First-principles data

the (100) orthorhombic VIr5 surface (Cmmm, #65) (7.6 Å thick) was studied in vdW-DF-C09 (remark: doubtful: it includes the strain energy of another functional's geometry), where its surface formation energy equals 4.0 J/m2.
Cu substituting for Al in Co2AlSi2 (P-3m1) (1 in 6) was studied in DFT-LDA, where its mean density of states in a window of roughly ±0.4 eV centred on E_F equals 0.388 states/eV per atom.
Within vdW-DF-cx, the (100) orthorhombic Ba2In surface (Pnma, #62) (11.7 Å thick) (remark: doubtful: it includes the strain energy of another functional's geometry) is found to have a surface formation energy of 0.7 J/m2.
the (10-10) trigonal Ta5Mo surface (P-3m1, #164) (15.9 Å thick) was studied in r2SCAN+SOC (remark: doubtful: it includes the strain energy of another functional's geometry), where its surface formation energy equals 3.1 J/m2.
Within HSE06 hybrid DFT, the (11-20) trigonal ZrMo2SiC4 surface (P3m1, #156) (5.1 Å thick) is found to have a workfunction of 3.9 eV.
The (100) surface of Rh4Ni3Ge (I4/mmm) (7.6 Å film) was studied in vdW-DF-C09 (remark: doubtful: it includes the strain energy of another functional's geometry), where its surface formation energy equals 2.6 J/m2.
Within HISS, a (001) film of ZrGa2Al3 (about 12 Å thick (on the ordered crystal's own axes), with In for the outermost Al) is found to have a theoretical band gap of 0.0 eV.
trigonal V5W4 (P-3m1, #164) was studied in r2SCAN meta-GGA, where its mean density of states in a window of roughly ±0.4 eV centred on E_F equals 0.958 states/eV per atom.
HoSI (Pmmn) was studied in r2SCAN+D3(BJ), where its theoretical band gap equals 0.8 eV.
Within SevenNet-l3i5 (machine-learned potential), Co3Zn (R-3m) is found to have a Hill shear modulus of 58.26 GPa, a Young's modulus E in the Hill approximation of 157.0 GPa, a c11 of 294.1 GPa, a c12 of 169.3 GPa, a c13 of 89.04 GPa and a c33 of 274.6 GPa.
the (010) orthorhombic LaYIrGa surface (Amm2, #38) (10.4 Å thick) was studied in HISS, where its workfunction equals 2.9 eV.
the (10-11) rhombohedral Ca4Au2Ge surface (R-3m, #166) (8.6 Å thick) was studied in HSE06 hybrid DFT (remark: doubtful: it includes the strain energy of another functional's geometry), where its surface formation energy equals 0.7 J/m2.
Within DFT (PBEsol), the (100) tetragonal Rb2CdSnTe4 surface (I-42m, #121) (8.8 Å thick) is found to have an ionization potential of 5.3 eV.
Within r2SCAN+SOC, W on the Ti site in cubic TiCoCuAl (F-43m, #216) (1/8 substitution) is found to have a mean density of states in a window of roughly ±0.4 eV centred on E_F of 0.685 states/eV per atom.
Within r2SCAN meta-GGA, rocksalt SrPo is found to have an average volume per atom of 40 Å³/atom. Measurements on it find a volume of 39.23 Å³/atom (diffraction).
VMoCu10 (C2/m) was studied in optPBE-vdW (remark: doubtful: it includes the strain energy of another functional's geometry), where its excess enthalpy over a mechanical mixture of Cmmm VCu5 and Cmmm MoCu5 equals 9.201 meV atom⁻¹.